First-principles data

PBEsol predicts that Sn3PbO8 [Pm, No. 6] has an electron effective mass of 0.14 m_e.
mTASK predicts that FrAgS [Cmcm, No. 63] has an electron effective mass of 0.44 m_e.
PBEsol predicts that InAl3As2Sb2 [R3m] has an electron effective mass of 0.07 m_e.
LDA predicts that Ga5N2P2As [Imm2, No. 44] (remark: doubtful: the gap is so narrow that the bands may be inverted) has an electron effective mass of 0.05 m_e.
r²SCAN+D3(BJ) predicts that a sheet of NaTaOCl4 [C2/m] (2 layers) (remark: doubtful: the cells may differ in a second way, such as a distortion that only some of them made, so their differences needn't come from the stated change) has an electron effective mass of 0.98 m_e.
HSE12s predicts that an isolated sheet of Ge3As2P [C2/m, No. 12] (1 layer) (remark: doubtful) has an electron effective mass of 0.25 m_e.
r²SCAN gives Ti4Mn4Co4SnGe3 [P-43m, No. 215] (remark: doubtful: the gap is so narrow that the bands may be inverted) an electron effective mass of 2.36 m_e.
rVV10 predicts that CaTlTeI [R3m, No. 160] has an electron effective mass of 0.94 m_e.
WC predicts that Cs4MgAsP [R3m, No. 160] has an electron effective mass of 0.26 m_e.
LDA predicts that MgZnAgF5 [Cmc21, No. 36] has an electron effective mass of 0.49 m_e.
LDA predicts that GeSSe [Pccm, No. 49] has an electron effective mass of 0.39 m_e.
r²SCAN predicts that Cs6AgAuO2 [P-6m2, No. 187] has an electron effective mass of 0.59 m_e.
LDA predicts that zinc-blende CdSe [F-43m] has an electron effective mass of 0.04 m_e. In experiments on CdSe (F-43m), the electron mass is 0.119 m_e (film, doped, 10.5 nm, 4.2 K, cyclotron resonance).
SCAN+rVV10 gives ordered PbS0.8Se0.2 [I4/m, No. 87] an electron effective mass of 0.16 m_e.
PBEsol+D3 gives an isolated sheet of InSbSe [Pm, No. 6] (2 layers) an electron effective mass of 0.23 m_e.
PBEsol gives SrSbO2Cl [P21/m, No. 11] an electron effective mass of 0.88 m_e.